First-principles data

MACE-MPA-0 (machine-learned potential) predicts that Cu2Pd (C2/m) (uniaxial strain ∥ [100]: +2.4%) (remark: without LO-TO splitting) has a top optical phonon of 217 cm-1.
r2SCAN gives L21 AlNi2Ta (+0.5% (001) biaxial strain) (remark: without LO-TO splitting) a top optical phonon of 311 cm-1.
PBEsol predicts that WCa2Se5 (C2) (remark: without LO-TO splitting) has a top optical phonon of 301 cm-1.
LDA predicts that CaO3 (Aea2) (+1.5% (001) biaxial strain) (remark: without LO-TO splitting) has a top optical phonon of 939 cm-1.
r2SCAN gives Pt2CdZnMg2O8 (Imm2) (uniaxial strain ∥ [010]: +0.5%) (remark: without LO-TO splitting) a top optical phonon of 683 cm-1.
In the lab, TaS2 (2H, P63/mmc) shows a highest zone-centre phonon of 404 cm⁻¹ (single crystal, 300 K, Raman spectroscopy). r2SCAN+D3(BJ) gives 4Hb-TaS2 (P63/mmc) (remark: without LO-TO splitting) a top optical phonon of 398 cm-1.
HSE06 predicts that ScAuCs2H6 (Cm) (remark: without LO-TO splitting) has a top optical phonon of 1945 cm-1.
BEEF-vdW gives SnPd2Li (Fm-3m) (in the unit cell of ZrPd2Sn) (remark: doubtful: the pseudopotential, basis or grid may have caused an error; without LO-TO splitting) a top optical phonon of 195 cm-1.
HSE06 predicts that Al2ZnPtLa (I4mm) (remark: without LO-TO splitting) has a top optical phonon of 303 cm-1.
r2SCAN predicts that SrCuIn2Ge (I4mm) (on the lattice of SrAuIn2Ge) (remark: without LO-TO splitting) has a top optical phonon of 180 cm-1.
r2SCAN predicts that PbCuAsO4 (P-1) (remark: without LO-TO splitting) has a top optical phonon of 821 cm-1.
PET-OMat-S (machine-learned potential) gives Y2Co3Al (R-3m) (remark: without LO-TO splitting) a top optical phonon of 356 cm-1.
HSE06 gives Sc3VP4 (P3m1) (remark: without LO-TO splitting) a top optical phonon of 384 cm-1.
r2SCAN predicts that Al2In5P4As3 (R3m) (+1.6% (0001) biaxial strain) (remark: without LO-TO splitting) has a top optical phonon of 432 cm-1.
PBEsol gives Cd2GaAl2 (P2/m) (remark: without LO-TO splitting) a top optical phonon of 240 cm-1.
r2SCAN gives Rb2K2SeS (Pmn21) (+1% biaxial strain in the (010) plane, other dimensions held) (remark: without LO-TO splitting) a top optical phonon of 183 cm-1.